| compound | space group | case | experiment | method | result |
|---|---|---|---|---|---|
| N2S3O | Cc | - | a = 7.617, b = 9.23, c = 7.05 Å (93 K, X-ray diffraction, on the paper's own axes) | r2SCAN+D3(BJ) | unit cell dimension a 7.630 Å; b lattice parameter 9.074 Å; c-axis length 7.116 Å; ρ_calc 2.118 g/cm3; mean distance to the closest neighbouring atom 1.548 Å; lattice parameter β (conventional cell) 116.8 deg |
| trigonal Ti2ZrS3Se3 | P3m1, trigonal | at 2 GPa | - | r2SCAN+D3(BJ) | unit cell dimension a 3.530 Å; c-axis length 17.17 Å; ρ_calc 4.659 g/cm3; mean distance to the closest neighbouring atom 2.513 Å; ⟨dNN⟩ (Ti site, 6-fold coordination) 2.490 Å |
| tetragonal AlBP2 | P-4m2, tetragonal | -1% biaxial strain in the (001) plane | - | r2SCAN | unit cell dimension a 3.452 Å; c-axis length 5.240 Å; ρ_calc 2.652 g/cm3; mean distance to the closest neighbouring atom 2.108 Å; shortest B nearest-neighbour distance 2.043 Å; largest B–ligand distance in the first coordination shell 2.043 Å |
| hexagonal Si5C | P-6m2, hexagonal | -3% uniaxial strain along [1-100] | - | r2SCAN | unit cell dimension a 3.505 Å; c-axis length 18.14 Å; ρ_calc 2.573 g/cm3; mean distance to the closest neighbouring atom 2.111 Å; shortest C nearest-neighbour distance 1.922 Å; largest C–ligand distance in the first coordination shell 2.139 Å |
| SiO2 | P1 | - | density 2.281 g/cm³ (α-tridymite, triclinic (pseudo-orthorhombic)) | PBEsol | unit cell dimension a 4.930 Å; b lattice parameter 7.100 Å; c-axis length 7.108 Å; ρ_calc 1.936 g/cm3; mean distance to the closest neighbouring atom 1.620 Å; average nearest-neighbor distance around Si (CN = 4) 1.625 Å |
| cubic NbO (niobium monoxide) | Pm-3m, cubic | -1% uniaxial strain along [111] | unstrained NbO (Pm-3m): a = 4.211 Å (X-ray diffraction), density 7.26 g/cm³ (293 K) | r2SCAN | unit cell dimension a 4.213 Å; ρ_calc 7.258 g/cm3; mean distance to the closest neighbouring atom 2.106 Å; shortest O nearest-neighbour distance 2.106 Å; largest O–ligand distance in the first coordination shell 2.106 Å; mean ε_trans 0.300 % |
| monoclinic SnSi3Ge6 | Cm, monoclinic | at 8 GPa | - | HSE06 | unit cell dimension a 20.31 Å; b lattice parameter 3.908 Å; c-axis length 5.534 Å; ρ_calc 5.017 g/cm3; mean distance to the closest neighbouring atom 2.353 Å; shortest Si nearest-neighbour distance 2.333 Å |
| TaNi6Sn | P4/mmm | -2% biaxial strain in the (110) plane | - | r2SCAN | unit cell dimension a 3.661 Å; c-axis length 7.167 Å; ρ_calc 11.28 g/cm3; mean distance to the closest neighbouring atom 2.526 Å; shortest Sn nearest-neighbour distance 2.540 Å; largest Sn–ligand distance in the first coordination shell 2.636 Å |
| tetragonal LaRu2Si2N | I4/mmm, tetragonal | +3% uniaxial strain along [110] | - | r2SCAN | unit cell dimension a 4.162 Å; c-axis length 11.25 Å; ρ_calc 7.016 g/cm3; mean distance to the closest neighbouring atom 2.129 Å; shortest Si nearest-neighbour distance 1.730 Å; largest Si–ligand distance in the first coordination shell 1.730 Å |
| rhombohedral WTe3Se8 | R-3m, rhombohedral | - | - | r2SCAN+rVV10 | unit cell dimension a 7.890 Å; c-axis length 18.15 Å; ρ_calc 6.101 g/cm3; mean distance to the closest neighbouring atom 2.645 Å; shortest Te nearest-neighbour distance 2.808 Å; largest Te–ligand distance in the first coordination shell 2.813 Å |
| tetragonal RbMgAgTe2 | I-4m2, tetragonal | +0.5% uniaxial strain along [001] | - | r2SCAN | unit cell dimension a 4.546 Å; c-axis length 15.67 Å; ρ_calc 4.847 g/cm3; mean distance to the closest neighbouring atom 3.065 Å; shortest Te nearest-neighbour distance 2.860 Å; largest Te–ligand distance in the first coordination shell 2.860 Å |
| tetragonal MoNi2Al | P4/mmm, tetragonal | - | - | r2SCAN | unit cell dimension a 2.675 Å; c-axis length 6.858 Å; ρ_calc 8.135 g/cm3; mean distance to the closest neighbouring atom 2.505 Å; shortest Ni nearest-neighbour distance 2.456 Å; largest Ni–ligand distance in the first coordination shell 2.675 Å |
| orthorhombic In3AlP2As2 | Amm2, orthorhombic | +1.5% uniaxial strain along [001] | - | HSE06 | unit cell dimension a 4.138 Å; b lattice parameter 8.305 Å; c-axis length 11.97 Å; ρ_calc 4.707 g/cm3; mean distance to the closest neighbouring atom 2.502 Å; shortest P nearest-neighbour distance 2.458 Å |
| tetragonal TaNi2Si2 | I4/mmm, tetragonal | - | - | r2SCAN | unit cell dimension a 3.575 Å; c-axis length 9.895 Å; ρ_calc 9.307 g/cm3; mean distance to the closest neighbouring atom 2.338 Å |
| tetragonal LaZnGa3 | I4mm, tetragonal | - | - | PBEsol | unit cell dimension a 4.321 Å; c-axis length 10.35 Å; ρ_calc 7.106 g/cm3; mean distance to the closest neighbouring atom 2.632 Å |
| orthorhombic GaAl3N3P | Amm2, orthorhombic | at 3 GPa | - | r2SCAN | unit cell dimension a 3.273 Å; b lattice parameter 6.662 Å; c-axis length 9.172 Å; ρ_calc 3.714 g/cm3; mean distance to the closest neighbouring atom 1.972 Å; shortest Al nearest-neighbour distance 1.925 Å |